Task: estimate the r2SCAN result for cubic La<sub>2</sub>O<sub>3</sub> (Ia-3) (+1.6% (111) biaxial strain).
Answer: energy relative to the unstrained cell 5.438 meV/atom and mean in-plane stress, positive in tension 2.902 GPa

Q: What does HSE06@PBE give for GaAlAsSb (R3m) (+2% (0001) biaxial strain)?
A: The calculated smallest direct gap is 0.678 eV.

Task: estimate the PBE result for La<sub>2</sub>NiO<sub>4</sub> (Fmmm) (shear strain of +3% between the [110] and [001] directions) (remark: doubtful).
Answer: calculated band gap 0.51 eV
Experimentally, unstrained La2NiO4 (Cmce) has a band gap of 4.0 eV (charge-transfer gap from optical and X-ray absorption spectra).

Task: estimate the PBE result for rock-salt VC (Fm-3m).
Answer: density of states within about 0.2 eV of the Fermi level 0.571 states/eV per atom, mean Fermi velocity 4.609 10⁵ m/s, shear modulus (Hill average) 211.8 GPa, Young's modulus (Hill average) 516.4 GPa, elastic constant C11 642.9 GPa and elastic constant C12 138.5 GPa
Measurements on it find a shear modulus of 157 GPa (298 K) and a Young's modulus of 430 GPa (polycrystal, ultrasonic).

Q: What does mBJ give for h-BN (P63/mmc) (-1.5% uniaxial strain along [1-100])?
A: The calculated smallest direct gap is 5.406 eV.
In experiments on BN (hexagonal (h-BN), P63/mmc), the smallest direct gap is 6.4 eV (film, 300 K, photocurrent spectroscopy).

Q: What does PBEsol give for PdSe2 (Pa-3) (-0.8% uniaxial strain along [110])?
A: The volume is 19.4 Å³ per atom.
When unstrained PdSe2 (Pbca) is measured, the volume is 21.20 Å³/atom (diffraction).

Task: estimate the PBE result for ScInN2 (P3m1) (remark: doubtful).
Answer: hole mass (harmonic mean over directions) 0.613 m_e

Q: What does PBEsol give for 8H-ZnS (P6<sub>3</sub>mc)?
A: The lattice constant a is 3.787 Å, the lattice constant c is 24.77 Å, the density is 4.206 g/cm³, the mean distance to the nearest neighbour is 2.320 Å, the shortest distance from S to its first shell of neighbours is 2.319 Å and the longest distance from S to its first shell of neighbours is 2.324 Å.
In experiments on ZnS (P63mc), a = 3.82, c = 24.96 Å (8H). In experiments on ZnS (β, hexagonal 6mm, P63mc), the density is 4.1 g/cm³ (single crystal).

Task: estimate the PBE result for HfWO<sub>5</sub> (Pm) ((100) biaxial strain, ε<sub>∥</sub> = +3%, ε<sub>⊥</sub> = 0).
Answer: calculated smallest direct gap 0.495 eV

Task: estimate the r2SCAN result for LaRu<sub>3</sub>GeSi (P6<sub>3</sub>/mmc) (remark: doubtful: it includes the strain energy of another functional's geometry).
Answer: energy relative to the P-6c2 order 6.211 meV/atom

Q: What does PBE give for Hf<sub>2</sub>GeSiO<sub>8</sub> (Pmmm)?
A: The hole mass (harmonic mean over directions) is 2.336 m_e.

Q: What does PBEsol give for CsHgAs3O6 (R3) (-1% biaxial strain in the (0001) plane)?
A: The calculated smallest direct gap is 1.867 eV.

Task: estimate the HSE06@PBE result for Zn2CdSe3 (Cmc21).
Answer: calculated band gap 1.96 eV

Q: What does PBE give for InGaAlAs<sub>3</sub> (P3m1)?
A: The shear modulus (Hill average) is 33.46 GPa, the Young's modulus (Hill average) is 83.98 GPa, the elastic constant C11 is 106.1 GPa, the elastic constant C12 is 34.89 GPa, the elastic constant C13 is 28.51 GPa and the elastic constant C33 is 118.4 GPa.

Task: estimate the PBEsol result for monoclinic Nb6C5 (C2/m) (+1.2% biaxial strain in the (001) plane).
Answer: longest distance from C to its first shell of neighbours 2.268 Å and strain normal to the (001) plane -0.797 %

Task: estimate the MACE-MPA-0 (machine-learned potential) result for manganese carbonate (MnCO3) (R-3c) (pressurized to 5 GPa) (remark: without LO-TO splitting).
Answer: top optical phonon 1345 cm⁻¹
Experiment gives MnCO3 (rhodochrosite (calcite type), R-3c) at ambient pressure a highest zone-centre phonon of 1419 cm⁻¹ (300 K, Raman spectroscopy).